Simulation summary

PbB2HfS6 (R-3) was studied in HSE, where its atomic volume equals 22.1 Å3/atom.

Within r²SCAN, Hf3ZrO8 (hafnium zirconium oxide) (#115) (-2.25% biaxial strain in the (100) plane) is found to have an atomic volume of 10.8 Å3/atom.

Within PET-OMat-S (machine-learned potential), intermetallic MgZrRuAg (#99) is found to have an atomic volume of 18.3 Å3/atom.

Ca2PtSe (calcium platinum selenide) (#166) was studied in GGA-PBEsol, where its atomic volume equals 24.6 Å3/atom.

Ti3Ta3Al2C4 (titanium tantalum aluminum carbide) (#164) was studied in optB88-vdW, where its atomic volume equals 13.0 Å3/atom.

intermetallic LiNbRhIn (#216) was studied in PBE0, where its atomic volume equals 15.5 Å3/atom.

Cd2Mn2SeTe3 (#156) was studied in GGA-PBEsol (remark: not the ground state), where its atomic volume equals 30.5 Å3/atom.

Within MACE-MPA-0 (machine-learned potential), In4GaP5 (I-4) (-1.5% uniaxial strain along [100]) is found to have an atomic volume of 25.4 Å3/atom.

Within vdW-DF3-opt1, Zr2PbGeS6Se2 (#8) is found to have an atomic volume of 23.1 Å3/atom.

In the lab, V3Pb (Pm-3n) shows a volume of 15.04 Å³/atom (diffraction). Within HSE, A15 V3Pb (#223) is found to have an atomic volume of 15.3 Å3/atom.

Within vdW-DF3-opt1, BaCuGaSi2 (barium copper gallium silicide) (#119) is found to have an atomic volume of 19.5 Å3/atom.

intermetallic Ag5Pd (#189) was studied in GGA-PBEsol, where its atomic volume equals 16.3 Å3/atom.

intermetallic Mo2RuNi (#25) was studied in HSE, where its atomic volume equals 13.6 Å3/atom.

Within GGA-PBEsol, BaAg2SeTe (#156) is found to have an atomic volume of 27.5 Å3/atom.

In the lab, Bi2S3 (Pnma) shows a volume of 25.35 Å³/atom (diffraction). Within r2SCAN+D3(BJ), Bi2S3 (bismuth sulfide) (#166) is found to have an atomic volume of 26.1 Å3/atom.

Within GGA-PBEsol, Cd5ZnS4Se2 (Cm) is found to have an atomic volume of 24.8 Å3/atom.

Zr2AgIn (Cmmm) was studied in GGA-PBEsol, where its atomic volume equals 20.2 Å3/atom.

WInO4 (Cmmm) (+1% biaxial strain in the (001) plane) was studied in LDA, where its atomic volume equals 11.9 Å3/atom.

intermetallic Na2Pd3 (#12) was studied in HISS, where its atomic volume equals 20.7 Å3/atom.

BaO3 (barium oxide) (#41) (at 7.5 GPa) was studied in PBE0+SOC, where its atomic volume equals 15.0 Å3/atom.

When Mn (I-43m) is measured, the volume is 12.21 Å³/atom (298 K, diffraction). Within MEAM (force field), Mn (#225) is found to have an atomic volume of 12.5 Å3/atom.

CsKAg2O4 (cesium potassium silver oxide) (#5) (-3% biaxial strain in the (001) plane) was studied in SevenNet-l3i5 (machine-learned potential), where its atomic volume equals 22.5 Å3/atom.

In the lab, SO2 (Aea2) at ambient pressure shows a volume of 18.45 Å³/atom (143 K, diffraction). SO2 (#41) (at 1 GPa) was studied in PET-OMAD-S+D3(BJ) (machine-learned potential), where its atomic volume equals 15.8 Å3/atom.

Experimentally, unstrained WO2 (P21/c) has a volume of 11.09 Å³/atom (diffraction). Within r²SCAN, WO2 (tungsten oxide) (#225) (+1% biaxial strain in the (001) plane) is found to have an atomic volume of 9.9 Å3/atom.

FeNi4 (Immm) was studied in HSE, where its atomic volume equals 11.3 Å3/atom.

KIn2TaSe4 (potassium indium tantalum selenide) (#121) was studied in WC, where its atomic volume equals 29.2 Å3/atom.

Mg2Zn3S4Te (R3m) (-1.5% biaxial strain in the (0001) plane) was studied in LDA, where its atomic volume equals 21.5 Å3/atom.

Within LDA, CaCo2Si2 (calcium cobalt silicide) (#139) (-2.4% biaxial strain in the (001) plane) is found to have an atomic volume of 13.8 Å3/atom.

Experimentally, Ba2SnO4 (I4/mmm) has a volume of 16.17 Å³/atom (diffraction). Within vdW-DF3-opt2, Ba2SnO4 (barium tin oxide) (#55) is found to have an atomic volume of 16.8 Å3/atom.

Within HSE, intermetallic Ti2NbV2Fe (#12) (-4.5% biaxial strain in the (100) plane) is found to have an atomic volume of 14.1 Å3/atom.

InGa2BSb3P (#8) was studied in r²SCAN, where its atomic volume equals 25.3 Å3/atom.

Within r²SCAN, MgInAlO4 (magnesium indium aluminum oxide) (#160) (+2% uniaxial strain along [0001]) is found to have an atomic volume of 11.2 Å3/atom.